When orthorhombic SnGe₂N₄ in Imma, No. 74 (+2% biaxial strain in the (001) plane) is calculated with r²SCAN+rVV10, the cell volume per atom is 11 Å^3/atom.
We ran PET-MAD-S 1.6 (machine-learned potential) on rhombohedral GaIn₄P₃As₂ in R3m, No. 160 (+1.2% biaxial strain in the (0001) plane) and found that its cell volume per atom is 26 Å^3/atom.
In experiments on Al (Fm-3m), the volume is 16.60 Å³/atom (diffraction). We ran PET-OMat-S (machine-learned potential) on Al in I41/amd and found that its cell volume per atom is 19 Å^3/atom.
When La2ScAlO6 in C2/m is calculated with DFT (PBEsol), the cell volume per atom is 12 Å^3/atom.
We ran DFT (PBEsol) on cubic TiZnNi₂ in Fm3̄m, No. 225 and found that its cell volume per atom is 12 Å^3/atom.
When cubic BiMg₃ in Pm3̄m, No. 221 is calculated with r2SCAN meta-GGA, the cell volume per atom is 24 Å^3/atom.
We ran PBE+D3(BJ) on trigonal Sn₂Zr₂S₇Se in P3m1, No. 156 (at 1 GPa) and found that its cell volume per atom is 22 Å^3/atom.
When orthorhombic Zn₂Mg₂S₃Se in Amm2, No. 38 (-2% biaxial strain in the (100) plane) is calculated with DFT (PBE), the cell volume per atom is 22 Å^3/atom.
When Fe3Pt (Pm-3m) is measured, the volume is 12.97 Å³/atom (diffraction). We ran DFT (PBE) on L12 Fe₃Pt and found that its cell volume per atom is 13 Å^3/atom.
When hexagonal Hf₂Ba₂As₃Br₃ in P6̄m2, No. 187 is calculated with PET-OMat-S (machine-learned potential), the cell volume per atom is 29 Å^3/atom.
We ran PBE+U on orthorhombic Ni₄Y₂Ba₂O₁₁ in Cmmm, No. 65 and found that its cell volume per atom is 12 Å^3/atom.
We ran SevenNet-l3i5+D3(BJ) (machine-learned potential) on Hf2SnGeO8 in Immm (-2.4% uniaxial strain along [100]) and found that its cell volume per atom is 12 Å^3/atom.